First-principles data

rigid-ion Morse (force field) predicts that STO (SrTiO3) in P4mm (remark: doubtful) has a V/N of 12.1 Å3/atom. In the lab, SrTiO3 (Pm-3m) shows a volume of 11.91 Å³/atom (diffraction).
rMS-RPBEl gives CuNpAsO in P4/nmm (remark: doubtful: it includes the strain energy of another functional's geometry) a formation energy per atom of -1.26 eV per atom.
LDA gives Al4N2AsSb in P3m1 a V/N of 15.7 Å3/atom.
PBEsol predicts that Y4PSe2O in P2/m has an optical reflectance for 589 nm light of 27.43 %, a n at 589 nm of 1.776, an imaginary part of the refractive index at 589 nm of 1.444, a n at 193 nm of 2.016 and an imaginary part of the refractive index at 193 nm of 1.931.